Simulation summary

r²SCAN+rVV10 gives Y2PtSe5 (space group P-3) an atomic volume of 26.3 Å3/atom.

r²SCAN predicts that FeAl2Ge (space group Pmma) has an atomic volume of 15.5 Å3/atom.

r²SCAN predicts that orthorhombic Pd₄PtZr (space group Cmmm) has an atomic volume of 15.8 Å3/atom.

r²SCAN predicts that cubic Al₄Mn (space group Im-3m) has an atomic volume of 17.9 Å3/atom.

r²SCAN+U predicts that orthorhombic erbium manganite has an atomic volume of 11.1 Å3/atom. In the lab, ErMnO3 (P63cm) shows a volume of 12.32 Å³/atom (293 K, diffraction).

r²SCAN+rVV10 gives MgHgZn2Te4 (space group I-42m) an atomic volume of 30.9 Å3/atom.

r²SCAN+rVV10 predicts that cubic CuMn₈Rh₇ (space group Pm-3m) has an atomic volume of 13.7 Å3/atom.

r²SCAN gives Mg2PdPt (space group P4/mmm) an atomic volume of 15.5 Å3/atom.

r²SCAN gives orthorhombic AlIn₂ (space group Immm) an atomic volume of 23.1 Å3/atom.

r²SCAN gives Cs5Ca10Br2Cl2F21 (space group C2/m) an atomic volume of 18.6 Å3/atom.

r²SCAN+U gives Mo2O3 (space group P63/mcm) an atomic volume of 12.3 Å3/atom.

r²SCAN+U+rVV10 gives triclinic FeNb₂O₇ (space group P-1) an atomic volume of 11.7 Å3/atom.

r²SCAN predicts that orthorhombic IrReTi₂ (space group Cmcm) has an atomic volume of 14.8 Å3/atom.

r²SCAN+U+rVV10 predicts that tetragonal O₉P₂VZn₂ (space group I4cm) has an atomic volume of 12.7 Å3/atom. In the lab, it shows a volume of 12.85 Å³/atom (293 K, diffraction).

r²SCAN+rVV10 predicts that monoclinic RuSTe (space group P2₁) has an atomic volume of 18.6 Å3/atom.

r²SCAN gives hexagonal Co₂GeSn₂ (space group P6/mmm) an atomic volume of 18.9 Å3/atom.